DFT results

## BeSe (P63/mmc)
HSE06 hybrid DFT results
computed min. direct gap: 3.30 eV
bandgap calculated with spin–orbit coupling (SOC): 1.04 eV
observed: BeSe (adamantine, F-43m): band gap 4.3 eV (300 K); BeSe (zincblende, F-43m): smallest direct gap 5.5 eV (direct gap at zone centre)

## spinel Mg2SiO4
HSE06 hybrid DFT results
computed min. direct gap: 7.00 eV
observed: Mg2SiO4 (forsterite, Pnma): band gap 8.7 eV (300 K, normal-incidence specular reflectance)

## Pb2AgLi3Te4 (P3m1)
HSE06 hybrid DFT results
computed min. direct gap: 1.72 eV

## rock-salt CaTe (Fm-3m)
r2SCANh results
computed min. direct gap: 3.64 eV
bandgap calculated with spin–orbit coupling (SOC): 2.19 eV
ρ: 4.29 g cm⁻³
energy relative to the most stable decomposition products: -1026 meV atom⁻¹
observed: optical gap 4.1 eV, density 4.33 g/cm³ (B1)

## Sn3TiLu4O14 (R-3m)
HSE06 hybrid DFT results
computed min. direct gap: 4.60 eV

## ZnSe2O5 (Pbcn)
HSE06 hybrid DFT results
computed min. direct gap: 4.41 eV
bandgap calculated with spin–orbit coupling (SOC): 4.40 eV

## HfRb2O3 (Cmc21)
r2SCAN0 results
computed min. direct gap: 5.51 eV
ρ: 4.81 g cm⁻³
energy relative to the most stable decomposition products: 92 meV atom⁻¹

## Cu2CdGeTe2S2 (C2)
HSE06 hybrid DFT results
computed min. direct gap: 1.05 eV
bandgap calculated with spin–orbit coupling (SOC): 0.96 eV

## c-BN
HSE06 hybrid DFT results
computed min. direct gap: 10.59 eV
observed: BN (hexagonal (h-BN), P63/mmc): smallest direct gap 6.45 eV (film, doped, 300 K, photocurrent excitation spectroscopy)

## Cs2Te3 (Cmc21)
r2SCAN+rVV10 results
computed min. direct gap: 0.93 eV

## ScSbS3 (R3c)
r2SCANh results
computed min. direct gap: 2.36 eV
bandgap calculated with spin–orbit coupling (SOC): 2.24 eV
ρ: 3.53 g cm⁻³
energy relative to the most stable decomposition products: 62 meV atom⁻¹

## V2Cu2Te3 (P63/mmc)
HSE06 hybrid DFT results
computed min. direct gap: 2.15 eV